Calculated properties

TPSSh run on C22H17N in No. 5, under 3 GPa pressure finished: calculated band gap = 3.4 eV
HSE06+D3(BJ) run on C26H10F4S4 in No. 14, under 1.5 GPa pressure finished: calculated band gap = 2.6 eV
r2SCAN run on ScHfNO2 in No. 24, (001) plane strained biaxially by +2% finished: calculated band gap = 2.6 eV
HSE06 run on Ag2MnGaSe4 in Fmm2 finished: calculated band gap = 0.0 eV
PBEsol+U+D3(BJ) run on LaLiF4 in No. 123 finished: calculated band gap = 6.8 eV
r²SCAN50 run on Bi3SbSe2Te4 in No. 6, (010) plane strained biaxially by +1% finished: calculated band gap = 2.3 eV
GW (G0W0@r²SCAN) run on C4H4TlI3N2 in No. 2, +0.75% uniaxial deformation along [010] finished: calculated band gap = 4.0 eV
PBEsol run on V2GaC in No. 194, +1% uniaxial deformation along [1-100] finished: calculated band gap = 0.0 eV
mTASK run on Ba2ScBiPb2O9 in No. 65, fixed Ba2ScBiTi2O9 cell finished: calculated band gap = 2.6 eV
HSE06 run on A15 Ti3Ir, +2.25% strain along [110], no Poisson relaxation finished: calculated band gap = 0.0 eV; vs experimental value: unstrained Ti3Ir (Pm-3n): band gap 0 eV (a metal, no gap)
r2SCAN run on Sc2TiC2 in C2/m finished: calculated band gap = 0.0 eV
rSCAN run on NbAu in No. 123, (001) plane strained biaxially by +2% finished: calculated band gap = 0.0 eV
DD-r²SCANH run on rhombohedral Se in R-3, at 1.5 GPa finished: calculated band gap = 2.0 eV; vs experimental value: Se (rhombohedral (Se6 rings), R-3) at ambient pressure: band gap 1.9 eV
HSE06 run on SrCaAg2AsP in P-3m1, +1.5% biaxial strain in the (0001) plane finished: calculated band gap = 0.5 eV
HSE06@PBE run on ordered WS1.5Se0.5 in No. 8, (100) plane strained biaxially by -1.2% finished: calculated band gap = 1.5 eV
LDA run on C3H3N7O3 in P-1, +1.6% biaxial strain in the (100) plane finished: calculated band gap = 3.2 eV